Computed values

When gamma(H)-Bi2MoO6 is calculated with r²SCAN, the ΔEf is -1.74 eV atom⁻¹.
When fcc PdH is calculated with r²SCAN, the C33 is 211 GPa, the C44 is 63.7 GPa and the C66 is 63.7 GPa.
When α-MnAs (P6_3/mmc, #194) is calculated with r2SCAN0, the magnetization M is 2.00 μ_B/atom. In the lab, it shows a saturation moment per atom of 1.7 μB (NiAs type, 0 K).
When cubic HgF2 (Fm-3m, #225) is calculated with LDA, the unit-cell parameter a is 5.453 angstrom. As measured, it has a = 5.54 Å (fluorite type).
We ran r2SCAN0 on tetragonal ZnF2 and found that its unit-cell parameter a is 4.677 angstrom and its c lattice constant is 3.110 angstrom. Experimentally, it has a = 4.703, c = 3.133 Å (tetragonal).
When orthorhombic CsB3O5 (P2_12_12_1, #19) is calculated with RPBE, the volume per atom is 15.6 Å³ per atom. As measured, it has a volume of 13.35 Å³/atom (diffraction).
We ran BLYP on monoclinic CaB3O3(OH)5·4H2O (P2_1/c, #14) and found that its C33 is 43.6 GPa, its C44 is 13.6 GPa and its C66 is 13.8 GPa.
We ran r2SCAN+D4 on cubic CsPbCl3 and found that its volume per atom is 36.1 Å³ per atom. Experimentally, it has a volume of 35.22 Å³/atom (diffraction).